When the radium molybdenum fluoride RaMoF₆ [R3̄m] is calculated with r²SCAN, the cell volume per atom is 16 Å³/atom.
Experimentally, Ni2V2O7 (P21/c) has a volume of 11.33 Å³/atom (diffraction). When nickel pyrovanadate [C2/c] is calculated with r²SCAN (remark: not the ground state), the cell volume per atom is 13 Å³/atom.
We ran PBEsol on the zirconium chromium germanide ZrCr₆Ge₆ [P6/mmm] (-0.75% uniaxial deformation along [0001]) and found that its cell volume per atom is 14 Å³/atom.
We ran HSE06+D3 on C₂F₆Se [P2₁/m] (external pressure of 3 GPa) (remark: doubtful: two programs disagree under rev-vdW-DF2) and found that its cell volume per atom is 13 Å³/atom.